Simulation summary

Task: estimate the LDA result for Fe3Al in Fm-3m (+2% biaxial strain in the (001) plane) (remark: doubtful: the run may have ended in a false, metastable or unconverged electronic or spin state; without LO-TO splitting).
Answer: highest Γ-point phonon frequency 388 cm-1

Task: estimate the HSE06 result for yttrium scandium selenide (YScSe$_2$) in P4/mmm, tetragonal (remark: without LO-TO splitting).
Answer: highest Γ-point phonon frequency 238 cm-1

Task: estimate the LDA result for intermetallic CaAu$_2$AgZn$_2$ in P$\bar{3}$m1, trigonal (remark: without LO-TO splitting).
Answer: highest Γ-point phonon frequency 233 cm-1

Q: What does PBEsol give for ordered Mg$_2$NCl$_{0.5}$I$_{0.5}$ in R$\bar{3}$m, rhombohedral (remark: without LO-TO splitting)?
A: The highest Γ-point phonon frequency is 531 cm-1.

In the lab, NbS2 (3-layer polytype, R3m) at ambient pressure shows a highest zone-centre phonon of 450 cm⁻¹ (Raman spectroscopy).
Q: What does HSE06 give for niobium disulfide in P4$_2$/mnm, tetragonal (at 2.5 GPa) (remark: without LO-TO splitting)?
A: The highest Γ-point phonon frequency is 455 cm-1.

Q: What does PBEsol give for intermetallic ZrTa$_2$W in P4/mmm, tetragonal (remark: without LO-TO splitting)?
A: The highest Γ-point phonon frequency is 191 cm-1.

Task: estimate the PET-OMAD-S (machine-learned potential) result for CaCdCu4O6 in Pmm2 (+3% biaxial strain in the (100) plane) (remark: without LO-TO splitting).
Answer: highest Γ-point phonon frequency 585 cm-1

Q: What does PET-OMat-S (machine-learned potential) give for ordered Mg$_{0.4}$Zn$_{0.6}$S$_{0.2}$Te$_{0.8}$ in R3m, rhombohedral (remark: without LO-TO splitting)?
A: The highest Γ-point phonon frequency is 300 cm-1.